Computed values

Task: estimate the r2SCAN meta-GGA result for AuP in Imma (300 K).
Answer: lattice thermal conductivity (a) 13 W/(m K), lattice thermal conductivity (b) 23 W/(m K) and lattice thermal conductivity (c) 7.5 W/(m K)

Task: estimate the r2SCAN+U result for delafossite FeCuO₂ in R3̄m (300 K).
Answer: lattice thermal conductivity (a) 17 W/(m K), lattice thermal conductivity (b) 17 W/(m K) and lattice thermal conductivity (c) 35 W/(m K)
Measurements on it find a thermal conductivity of 6 W/(m K) (304 K).